Simulation summary

In3Ga2N4As in R3m, no. 160 / DFT-PBE / cell volume per atom: 16.6 Å3/atom
ordered CdS0.25Se0.5Te0.25 in P3m1, no. 156, +1% biaxial (0001) strain at constant perpendicular cell length / PET-OMat-S (machine-learned potential) / strain-induced change in total energy: 1.871 meV per atom / direction-averaged in-plane stress σip (positive for tension): 0.942 GPa
Ca2SiN2Cl2 in C2/m, at 2 GPa / HSE06@PBE / calculated minimum vertical band gap: 4.457 eV
21R-SiC in R3m / PET-OMAD-S (machine-learned potential) / cell volume per atom: 10.3 Å3/atom [experiment: SiC (P3m1): volume 10.35 Å³/atom (diffraction)]
fcc Co / DFT-PBE / C12: 171.1 GPa / C44: 143.1 GPa / maximum local spin moment: 1.680 μ_B [experiment: C12 160 GPa (298 K), C44 92 GPa (298 K); Co (cubic close-packed (fcc), nanocrystalline, Fm-3m): ordered moment 1.8 μB (film, 21.6 nm, for Co, 300 K, SQUID magnetometry)]
Cu2AgSn in Fm-3m, no. 225 / DFT-PBEsol / density ρ: 9.595 g/cc / mean distance to the closest neighbouring atom: 2.709 Å / unit-cell parameter a: 6.256 Å / average nearest-neighbor distance at the 8-coordinate Ag site: 2.709 Å
NbNiGe2Si2 in C2, no. 5, external pressure of 5 GPa / DFT-PBEsol / electronic density of states near the Fermi level (within about 0.2 eV): 0.678 states/eV per atom
ordered Ge0.75Si0.25 in Cm, no. 8 / SCAN / calculated minimum vertical band gap: 0.632 eV
PbSiC2 in Pmm2, no. 25 / DFT-PBEsol (remark: doubtful: it includes the strain energy of another functional's geometry) / formation energy from the elements: 0.88 eV atom⁻¹
β-brass (CuZn) in Pm-3m, no. 221 / DFT-PBEsol (remark: doubtful) / compression modulus: 137 GPa [experiment: bulk modulus 116.1 GPa (298 K, adiabatic, from single-crystal elastic constants, ultrasonic)]
Sn in P63/mmc, no. 194, +1.6% biaxial (11-20) strain at constant perpendicular cell length / DFT-PBEsol / electronic density of states near the Fermi level (within about 0.2 eV): 0.058 states/eV per atom / strain-induced change in total energy: 5.420 meV per atom / direction-averaged in-plane stress σip (positive for tension): 1.482 GPa
ordered Ge0.25Si0.75O2 in P2/m, no. 10, -1.6% uniaxial strain parallel to [100] / DFT-PBEsol / cell volume per atom: 8.2 Å3/atom
Sn3Ge2 in P4/mbm, +0.5% uniaxial strain along [110] / GFN1-xTB (tight binding) / cell volume per atom: 18.5 Å3/atom
Re4As6S3 in R3m, -1% uniaxial strain along [11-20] / MACE-MPA-0 (machine-learned potential) / cell volume per atom: 19.3 Å3/atom
InBiSTe2, 2D form / HSE06@PBE / calculated energy band gap: 1.06 eV
LaYAl2O6 in P4/mmm, no. 123 / r2SCAN+rVV10 / electron band mass: 0.52 mₑ
AgAlTe2 in P-3m1, no. 164, +3% biaxial (0001) strain at constant perpendicular cell length / DFT-PBEsol (remark: doubtful) / electronic density of states near the Fermi level (within about 0.2 eV): 0.168 states/eV per atom
NbMo in Cmmm / LAK / electronic density of states near the Fermi level (within about 0.2 eV): 0.706 states/eV per atom / ⟨vF⟩: 6.779 10⁵ m/s / relative total energy (Cmm2 phase taken as zero): -15.04 meV per atom
SnWTe4 in P-6m2 / optB88-vdW / cell volume per atom: 30.2 Å3/atom
GaAlAsBi in I212121, no. 24, (001) plane strained biaxially by -1% / MACE-MPA-0 (machine-learned potential) / strain-induced change in total energy: 1.164 meV per atom / direction-averaged in-plane stress σip (positive for tension): -0.667 GPa
Al6P2As3Sb in P3m1, no. 156 / DFT (LDA) / cell volume per atom: 17.8 Å3/atom
Co3Pd4Ni3 in Cm, no. 8, -2.4% uniaxial strain parallel to [100] / DFT-PBEsol / net magnetization: 0.89 Bohr magnetons per atom
BaSnN3 in Pm-3m, no. 221 / DFT-PBE / electronic density of states near the Fermi level (within about 0.2 eV): 1.202 states/eV per atom
Rb2OsBr6 in Fm-3m, no. 225 / DFT (LDA) / cell volume per atom: 28.2 Å3/atom